Calculated properties

According to r2SCAN, TaNi₃ (space group No. 59) has a calculated band gap of 0.00 eV.
At the PBEsol level, Mo₅Ge (space group No. 65) shows a formation energy of 0.02 eV/atom.
At the PBEsol level, Sn₄C₃O (space group No. 65) shows a calculated band gap of 0.00 eV.
At the HSE06 level, PtRhNiAl3 (space group P4mm) shows a density of states within about 0.2 eV of the Fermi level of 0.236 states/eV per atom, a shear modulus (Hill average) of 82.42 GPa, a Young's modulus (Hill average) of 216.8 GPa, an elastic constant C11 of 283.1 GPa, an elastic constant C12 of 140.2 GPa and an elastic constant C13 of 164.5 GPa.
At the r2SCAN+D3(BJ) level, HBr₃ (space group No. 11) shows a volume of 28.4 Å³/atom.
According to r2SCAN, Mo₃CrAl₂C₂ (space group No. 156) (shear strain of +4.5% between the [11̄00] and [112̄0] directions) has a calculated band gap of 0.00 eV.
According to HSE06, CaIrP (space group Pmc21) has a formation energy of -1.03 eV/atom.
According to PBEsol, W₂Ir₃Co₃ (space group No. 187) ((112̄0)-plane biaxial strain: -0.75%) has a magnetic moment of 0.16 μB/atom.
According to MS-PBEl, Hf₂Ir₃Ni₃ (space group No. 47) has a density of states within about 0.2 eV of the Fermi level of 0.793 states/eV per atom.
At the r2SCAN-L level, CoPd₂ (space group No. 62) shows a density of states within about 0.4 eV of the Fermi level of 1.013 states/eV per atom, a spin polarisation near the Fermi level of -63.69 % and a largest spin moment on one atom of 2.022 μB.
At the rVV10 level, FeNb₂Se₆ (space group No. 12) shows a volume of 22.5 Å³/atom.
At the PBEsol level, Fe₆InSb (space group No. 123) ((001)-plane biaxial strain: +3.6%) shows a density of states within about 0.2 eV of the Fermi level of 0.899 states/eV per atom, a spin polarisation near the Fermi level of -42.19 %, a largest spin moment on one atom of 2.458 μB, a magnetocrystalline anisotropy (positive for an easy axis) of -0.145 meV/atom, a magnetocrystalline anisotropy per volume (positive for an easy axis) of -1.743 MJ/m³ and an orbital moment of the most magnetic element of 0.062 μB.
According to PET-OMat-S (machine-learned potential), Hg2MgSeTe2 (space group P3m1) has a shear modulus (Hill average) of 13.62 GPa, a Young's modulus (Hill average) of 36.25 GPa, an elastic constant C11 of 59.59 GPa, an elastic constant C12 of 27.53 GPa, an elastic constant C13 of 22.30 GPa and an elastic constant C33 of 57.44 GPa.
At the r2SCAN level, K₂CdCl₄ (space group No. 12) shows a formation energy of -1.86 eV/atom.
At the r2SCAN+D3(BJ) level, Ti4Se7Te (space group P3m1) shows a density of 5.374 g/cm³, a mean distance to the nearest neighbour of 2.562 Å, a lattice constant a of 3.554 Å, a lattice constant c of 24.63 Å and a mean distance from the Ti site to its 6 nearest neighbours of 2.573 Å.
At the r2SCAN+D3(BJ) level, ordered Al₀.₇₅Ga₀.₂₅GeSe (space group No. 166) shows a volume of 24.1 Å³/atom.
At the MN15-L level, Al3Sc2In2N7 (space group I4/mmm) shows a calculated band gap of 1.13 eV.
At the PBEsol level, Mo₂CrMn (space group No. 225) shows a volume of 13.1 Å³/atom.
At the MS-B86bl level, Mg₃La₄Ge (space group No. 123) ((110)-plane biaxial strain: +1%) shows a density of states within about 0.2 eV of the Fermi level of 0.962 states/eV per atom.
According to PBEsol, B₃AlP₃As (space group No. 25) has a lowest optical phonon at the zone centre (negative if imaginary) of 96.39 cm⁻¹.
According to PET-OMat-S (machine-learned potential), ordered Cs₀.₅Rb₀.₅NaCdO₂ (space group No. 5) ((001)-plane biaxial strain: -2.4%) has an energy relative to the unstrained cell of 4.700 meV/atom and a mean in-plane stress, positive in tension of -1.620 GPa.
At the PBEsol level, WPd₁₂ (space group No. 204) (remark: without LO-TO splitting) shows a highest zone-center phonon of 234 cm-1.
At the MACE-MPA-0 (machine-learned potential) level, VNi (space group P4/mmm) (+0.5% uniaxial strain along [001]) shows a volume of 12.1 Å³/atom.
At the LDA level, Co₆RhNi (space group No. 25) (remark: doubtful: it includes the strain energy of another functional's geometry) shows a formation energy of 0.06 eV/atom.
According to LDA, AuMnS₂ (space group No. 13) (remark: doubtful: it includes the strain energy of another functional's geometry) has a formation energy of -0.45 eV/atom.
According to r2SCAN+SOC, NpPd₂Si₂ (space group No. 139) (remark: not the ground state) has a magnetic moment of 0.75 μB/atom.
At the HSEsol level, CrRuIrGa (space group No. 160) (uniaxially strained by +2% along [11̄00], zero transverse strain) shows a largest spin moment on one atom of 2.692 μB.
At the HSE06+BSE level, Si2N2O (space group Cmc21) (+3.6% shear strain between [100] and [001]) shows a binding energy of the lowest direct exciton of 0.516 eV and a refractive index at 589 nm with excitons of 1.861. Measurements on unstrained Si2N2O (Cmc21) find a refractive index of 1.74 (at 589 nm, least principal value).
At the MACE-MPA-0 (machine-learned potential) level, FePt₆Ag (space group No. 123) shows a shear modulus (Hill average) of 72.21 GPa, a Young's modulus (Hill average) of 194.7 GPa, an elastic constant C11 of 275.9 GPa, an elastic constant C12 of 179.5 GPa, an elastic constant C13 of 181.7 GPa and an elastic constant C33 of 283.7 GPa.
At the GAM level, Ta8GaP3 (space group P422) shows a formation energy of -0.71 eV/atom.
At the r2SCAN level, Zr₂B₃ (space group No. 63) shows a lattice constant a of 3.540 Å, a lattice constant b of 20.43 Å, a lattice constant c of 3.198 Å, a density of 6.171 g/cm³ and a mean distance to the nearest neighbour of 2.125 Å.
According to GFN1-xTB (tight binding), ordered Si₀.₅Ge₀.₅ (space group No. 187) ((101̄0)-plane biaxial strain: +1.5%) has a lowest optical phonon at the zone centre (negative if imaginary) of 51.79 cm⁻¹.